Simulation summary

Compound; Space group; Case; measured; Theory; Remark; Result
In2AlAs2Sb; I-4m2; Si substituting for As, 1 in 10; -; hybrid DFT (HSE06); -; "calculated largest energy gap near the Fermi level 0.699 eV; calculated occupied-unoccupied gap 0.000 eV"
CaF2; Fm-3m; Zn substituting for Ca, 1 in 8; undoped CaF2 (fluorite, Fm-3m): band gap 12.0 eV; DFT (PBEsol); -; "calculated largest energy gap near the Fermi level 6.296 eV; calculated occupied-unoccupied gap 6.296 eV"
Hg3Zn3S4Se2; Cm; -; -; DFT (LDA); -; "calculated largest energy gap near the Fermi level 0.333 eV; calculated occupied-unoccupied gap 0.333 eV"
silver antimony sulfide; Pnma; lead dopant on an antimony site (PbSb), 1 in 8; undoped AgSbS2 (phase not stated): band gap 1.72 eV; mBEEF; -; "calculated largest energy gap near the Fermi level 1.351 eV; calculated occupied-unoccupied gap 0.000 eV"
platinum pernitride; Pa-3; tungsten dopant on a platinum site (WPt), 1 in 8; -; MN15; -; "calculated largest energy gap near the Fermi level 0.331 eV; calculated occupied-unoccupied gap 0.000 eV; total magnetic moment per cell 2 Bohr magnetons; largest local spin magnetic moment μ_spin 1.753 Bohr magnetons"
Ca₃SbBr₃; Pm-3m; neutral bromine antisite on the antimony site (BrSb), 28-atom cell; -; PBEsol+D3(BJ)-ATM; -; "calculated largest energy gap near the Fermi level 1.873 eV; calculated occupied-unoccupied gap 0.000 eV"
Al₃NP₂; Imm2; -; -; hybrid DFT (HSE06); -; "calculated largest energy gap near the Fermi level 1.074 eV; calculated occupied-unoccupied gap 1.074 eV"
Ga₆AlP₂As₅; Cm; -; -; DD-RSH-CAM; -; "calculated largest energy gap near the Fermi level 2.021 eV; calculated occupied-unoccupied gap 2.021 eV"
Mg₃Hg₂ZnTe₆; P3m1; -; -; BLYP; -; "calculated largest energy gap near the Fermi level 0.228 eV; calculated occupied-unoccupied gap 0.228 eV"
Sr₃ScRhO₆; R-3c; indium dopant on a strontium site (InSr), 1 in 12; -; B3LYP; -; "calculated largest energy gap near the Fermi level 1.723 eV; calculated occupied-unoccupied gap 1.339 eV; total magnetic moment per cell 1 Bohr magnetons; largest local spin magnetic moment μ_spin 0.232 Bohr magnetons"
6H-zinc sulfide; -; -; band gap 3.84 eV (6H); DFT (PBEsol); -; "calculated largest energy gap near the Fermi level 2.110 eV; calculated occupied-unoccupied gap 2.110 eV"
Ba₃Y₂MoO₉; P-3m1; neutral vacancy on the oxygen sublattice (VO) (6-fold site), 30-atom cell; -; DD-r2SCANH; doubtful: a hybrid seldom loses a moment, so this one has probably kept a false state from its start; "calculated largest energy gap near the Fermi level 2.226 eV; calculated occupied-unoccupied gap 0.000 eV; total magnetic moment per cell 0.000 Bohr magnetons; largest local spin magnetic moment μ_spin 0.231 Bohr magnetons"
Cd₃HgSe₂Te₂; Amm2; arsenic dopant on a tellurium site (AsTe), 1 in 8; -; hybrid DFT (HSE06); -; "calculated largest energy gap near the Fermi level 0.671 eV; calculated occupied-unoccupied gap 0.000 eV"
NaC2O2; P21/c; -; -; HISS; -; "calculated largest energy gap near the Fermi level 4.498 eV; calculated occupied-unoccupied gap 4.498 eV"
ZrSn3S7Se; P3m1; neutral S interstitial, 36-atom cell; -; HSE06+D3(BJ); -; "calculated largest energy gap near the Fermi level 0.877 eV; calculated occupied-unoccupied gap 0.877 eV"
MgZn₃Sn₂O₈; C2/m; neutral vacancy on the oxygen sublattice (VO) (next to 1 Mg, 2 Sn and 1 Zn), 28-atom cell; -; DFT (r2SCAN); -; "calculated largest energy gap near the Fermi level 1.387 eV; calculated occupied-unoccupied gap 1.387 eV"
SrYAgSe3; C2/m; -; -; hybrid DFT (HSE06); -; "calculated largest energy gap near the Fermi level 1.600 eV; calculated occupied-unoccupied gap 1.600 eV"
PbN₃Br; Pnma; -; -; revPBE0; -; "calculated largest energy gap near the Fermi level 4.247 eV; calculated occupied-unoccupied gap 4.247 eV"
Sr2PtH4; I4/mmm; Rh substituting for Pt, 1 in 5; -; HSE12s; doubtful; calculated largest energy gap near the Fermi level 0.584 eV
AlPSSe3; P1; -; -; hybrid DFT (HSE06); -; "calculated largest energy gap near the Fermi level 2.567 eV; calculated occupied-unoccupied gap 2.567 eV"
ordered Cd₀.₂₅Zn₀.₇₅Se; P-4m2; -; Cd0.25Zn0.75Se (alloy, F-43m): band gap 2.46 eV (film, 15 K, photoluminescence); hybrid DFT (HSE06); -; "calculated largest energy gap near the Fermi level 2.015 eV; calculated occupied-unoccupied gap 2.015 eV"
LaScFe2O6; R3; neutral La vacancy, 40-atom cell; -; r2SCAN0; -; "calculated largest energy gap near the Fermi level 1.835 eV; calculated occupied-unoccupied gap 0.000 eV; total magnetic moment per cell 37 Bohr magnetons; largest local spin magnetic moment μ_spin 4.288 Bohr magnetons"
delafossite AgInO2; R-3m; Hg substituting for In, 1 in 7; undoped AgInO2 (R-3m): optical gap 1.9 eV (optical onset); hybrid DFT (HSE06); -; "calculated largest energy gap near the Fermi level 1.208 eV; calculated occupied-unoccupied gap 0.000 eV; largest local spin magnetic moment μ_spin 0.066 Bohr magnetons"
Hf4TiS4Se6; P3m1; -; -; HSE03+SOC; -; "calculated largest energy gap near the Fermi level 0.230 eV; calculated occupied-unoccupied gap 0.230 eV"